First-principles data

SG4 predicts that InO in I4/mmm has a computed band-gap energy of 0.58 eV.
HSE12s gives WSe3 in P21/c a computed band-gap energy of 0.00 eV.
DFT-HSE06 gives Zn5SSe4 in R3m, no. 160 a computed band-gap energy of 2.47 eV. As measured, ZnS0.2Se0.8 (P63mc) has a band gap of 2.84 eV (nanostructure, UV-vis absorption edge).
B1WC predicts that In2ZnGeN4 in I-4, no. 82 has a computed band-gap energy of 1.43 eV.